the (100) α-tin monosulfide surface was studied in r2SCAN+rVV10, where its surface energy γ equals 0.27 J m-2.

Experiment gives CdTe (F-43m) a volume of 34.01 Å³/atom (diffraction). Within HSEsol, CdTe (cadmium telluride) is found to have an atomic volume of 34.0 Å3/atom.

skutterudite NiSb<sub>3</sub> was studied in PBEsol+DMFT at 600 K with a fixed double counting, where its smaller of the magnetic-ion shares of the valence and conduction band edge states in DMFT, taken as 0 when no gap exists or a wide band sets it equals 0.00 %.

mullite-type Bi<sub>2</sub>Ga<sub>4</sub>O<sub>9</sub> was studied in r2SCAN, where its enthalpy of formation equals -1.84 eV atom⁻¹.

The (210) surface of rock-salt PbTe [Fm-3m] was studied in r2SCAN+rVV10, where its surface energy γ equals 0.43 J m-2.

Within the RPA on the spins' coupling (on r2SCAN+U's orbitals), CoC4H2O4·3H2O [P-1] (remark: too small to rank the orders) is found to have an energy of antiparallel relative to parallel spins in the random phase approximation of 0.0 meV per magnetic atom.

monoclinic CuCdGaS<sub>3</sub> [Cm] was studied in HSE06 with spin-orbit coupling, where its calculated E<sub>g</sub> equals 1.46 eV.

tetragonal SrMo<sub>2</sub>O<sub>4</sub> [I4<sub>1</sub>/amd] was studied in r2SCAN+U, where its maximum on-site magnetic moment equals 1.77 μ_B, its magnetization equals 0.00 T and its E(lowest non-FM order) − E(FM) equals -42 meV per magnetic atom.

Within r2SCAN, tetragonal Hf<sub>2</sub>Si (dihafnium silicide) [I4/mcm] is found to have a bulk modulus K of 148 GPa.

In experiments on SnSe (Pnma), the cohesive energy is 619 kJ/mol (heats of formation). β-tin selenide was studied in AFQMC on cohesion (with the RPA's size correction), where its cohesive energy from auxiliary-field quantum Monte Carlo equals 3.492 eV atom⁻¹ and its correlation fraction of the cohesive energy (E<sub>coh</sub>^corr/E<sub>coh</sub>) equals 59 %.

the (20-1) monoclinic SiI<sub>2</sub>Br surface [C2/m] was studied in r2SCAN+rVV10, where its surface energy γ equals 0.11 J m-2.

orthorhombic La<sub>3</sub>Co [Pnma] was studied in PBEsol, where its G equals 14 GPa and its tensile modulus equals 39 GPa.